hexagonal Mn6InSb in P-6m2 (non-spin-polarized) was studied in PBE, where its density of electronic states g(E) within roughly 0.2 eV on either side of the Fermi level equals 2.534 states/eV per atom and its energy difference ΔE with respect to the ferromagnetically initialised state equals 263.9 meV per Mn atom.
Within SevenNet-l3i5 (machine-learned potential), monoclinic HfWMo2N4 in C2/m is found to have a bulk elastic modulus of 247 GPa.
alpha-boron in R-3m (strained +2.4% in shear between [1-100] and [0001]) was studied in PBE0@PBE, where its computed Eg equals 2.48 eV. In the lab, unstrained B (phase not stated) shows a band gap of 1.5 eV (approximate).
tetragonal MnCoNi6 in P4/mmm was studied in PET-OMat-S (machine-learned potential), where its volume equals 11.1 Å3/atom.
tetragonal Ca2RuTaO6 in P4/mmm was studied in PBEsol, where its density equals 6.223 g/cc, its mean nearest-neighbour distance equals 2.082 angstrom, its lattice constant a equals 3.943 angstrom, its length of lattice vector c equals 7.863 angstrom and its mean bond length between the Ca site and its 12 nearest neighbours equals 2.799 angstrom.
A 2D sheet of WMoSe4 was studied in PW91, where its ionization energy equals 5.03 eV.
δ-titanium hydride was studied in LDA, where its volume equals 6.8 Å3/atom. In the lab, it shows a volume of 7.25 Å³/atom (diffraction).
rhombohedral Mg2SnSiO6 in R3 (+3% (0001) biaxial strain) was studied in PBEsol+D3(BJ) (remark: doubtful), where its harmonic average of the effective mass of holes over crystal directions equals 2.418 m_e.
Within rev-vdW-DF2, hexagonal InB3N2P2 in P-6m2 is found to have a formation energy of 0.55 eV/atom.
Within LDA, orthorhombic FeCoNi2B4 in Pmm2 (Pmm2 configuration, 20% heteroatomic pairs) is found to have a density of electronic states g(E) within roughly 0.4 eV on either side of the Fermi level of 0.491 states/eV per atom, a DOS spin polarization near EF of -8.28 % and a maximum spin magnetic moment on a single atom of 1.295 μB.
Within GFN1-xTB (tight binding), monoclinic TaW3S8 in Cm (-2% (100) biaxial strain) is found to have a volume of 16.1 Å3/atom.
Within r2SCAN, monoclinic TiSi2O6 in C2 (uniaxial strain ε = -1% along [010]) is found to have a volume of 14.2 Å3/atom.
Within rev-vdW-DF2, trigonal Na2Ga2Se3Te in P3m1 (fixed In2Ga2Se3Te cell) is found to have a density of electronic states g(E) within roughly 0.4 eV on either side of the Fermi level of 0.652 states/eV per atom.
Within PBE, hexagonal Pb2Ti2P3Cl3 in P-6m2 (external pressure of 1 GPa) is found to have a volume of 20.8 Å3/atom.
rhombohedral CuHV2O6 in R3 was studied in PBEsol, where its density equals 4.805 g/cc, its mean nearest-neighbour distance equals 1.679 angstrom, its lattice constant a equals 4.718 angstrom, its length of lattice vector c equals 14.12 angstrom and its mean bond length between the Cu site and its 6 nearest neighbours equals 2.083 angstrom.
monoclinic Ti4Ir7Co in C2/m (external pressure of 5 GPa) was studied in PBEsol, where its density of electronic states g(E) within roughly 0.4 eV on either side of the Fermi level equals 1.204 states/eV per atom.
tetragonal Ca2SbNbO6 in P4/mmm was studied in PBE, where its volume equals 14.1 Å3/atom.
trigonal CsAgCl2 in P-3m1 was studied in PET-OMat-S (machine-learned potential), where its volume equals 30.8 Å3/atom. Measurements on CsAgCl2 (Cmcm) find a volume of 29.84 Å³/atom (diffraction).
CuPt-ordered InAlP2 (external pressure of 1 GPa) was studied in PBEsol, where its volume equals 22.5 Å3/atom.
Within BLYP, tetragonal BaSrBiCl in P4/mmm is found to have a volume of 41.3 Å3/atom.
Within r²SCAN+rVV10, trigonal Au2AgIn2 in P3m1 (external pressure of 6 GPa) is found to have a density of electronic states g(E) within roughly 0.2 eV on either side of the Fermi level of 0.335 states/eV per atom.
monoclinic Y3Sc2InN6 in P2/m (uniaxial strain ε = +0.75% along [100]) was studied in PW91, where its electron effective mass equals 0.26 m_e.
Within rSCAN, PbFCl-type BaFCl (external pressure of 2 GPa) is found to have a computed min. direct gap of 5.904 eV.
rhombohedral GeSiO4 in R-3m was studied in r2SCAN (remark: doubtful: it includes the strain energy of another functional's geometry), where its formation energy equals -2.30 eV/atom.
Within r2SCAN, beta-molybdenum monoboride (external pressure of 10 GPa) is found to have a lattice constant a of 3.118 angstrom, a cell length b of 8.425 angstrom, a length of lattice vector c of 3.056 angstrom, a density of 8.835 g/cc, a mean nearest-neighbour distance of 2.064 angstrom and a shortest B nearest-neighbour distance of 1.830 angstrom. As measured, MoB (Cmcm) has a = 3.142, b = 8.496, c = 3.072 Å (on the paper's own axes). As measured, MoB (β, orthorhombic, Cmcm) at ambient pressure has a density of 8.5 g/cm³.
tetragonal Li2ClF in P4/mmm (uniaxial strain ε = +1.5% along [100]) was studied in PBE+D3(BJ) (remark: doubtful), where its softest optical mode frequency at q = 0 (negative if unstable) equals -222.6 1/cm.
Within AM05, monoclinic TaVO5 in P21/m (strained +6.75% in shear between [100] and [010]) (remark: doubtful) is found to have an electron effective mass of 3.73 m_e.
Within MACE-MPA-0 (machine-learned potential), Ta6TiSiC4 in P-6m2 is found to have a softest optical mode frequency at q = 0 (negative if unstable) of 41.06 1/cm.
rhombohedral CdSn3S4 in R-3m was studied in PBE, where its volume equals 23.9 Å3/atom.
hexagonal CsBa2AsCl2 in P-6m2 (under uniaxial strain of +2.25% in the [11-20] direction, other dimensions fixed) was studied in revTPSS, where its computed Eg equals 1.22 eV.
InSbTe3 in R3m was studied in PBE+D3 (remark: doubtful), where its density of electronic states g(E) within roughly 0.2 eV on either side of the Fermi level equals 0.181 states/eV per atom.
Within GW (G0W0 from PBE), cubic aluminum antimonide (-1.2% (001) biaxial strain) is found to have a computed Eg of 1.62 eV. Experimentally, unstrained AlSb (F-43m) has a band gap of 1.6 eV (300 K).